DFT results

PBE+U gives CaNi<sub>2</sub>O<sub>3</sub> (space group Immm) a formation energy of -1.88 eV/atom. PET-OMat-S (machine-learned potential) gives La<sub>3</sub>TiAl<sub>2</sub>O<sub>9</sub> (space group P4/mmm) (uniaxial strain ∥ [110]: -2%) an energy relative to the unstrained cell of 4.036 meV/atom and a uniaxial stress, positive in tension of -5.696 GPa. DFT-PBE gives SrAl<sub>2</sub>Si<sub>2</sub> (space group P-3m1) a volume of 22.8 Å³/atom. DFT-PBE gives Pb<sub>2</sub>TiHfO<sub>6</sub> (space group Pmm2) (remark: doubtful) a mean electron effective mass of 1.03 m_e. Experiment gives unstrained SiO2 (P42/mnm) an optical gap of 8.75 eV (single crystal, 290 K, optical absorption threshold). DFT-HSE06 predicts that SiO<sub>2</sub> (space group Pna2<sub>1</sub>) (uniaxial [001] strain of +3.6%, laterally clamped) has a theoretical smallest direct gap of 7.335 eV. When LiAg2Al (Fm-3m) is measured, the volume is 15.74 Å³/atom (diffraction). PET-OMat-S (machine-learned potential) predicts that LiAg<sub>2</sub>Al (space group Fm-3m) has a volume of 15.9 Å³/atom. DFT-r2SCAN predicts that Si2GeC (space group Cm) has a density of states within about 0.2 eV of the Fermi level of 0.098 states/eV per atom. DFT-PBEsol predicts that CoNiCu (space group P3m1) (uniaxial strain ∥ [11-20]: -2.4%) has a net magnetic moment of 0.74 μB/atom.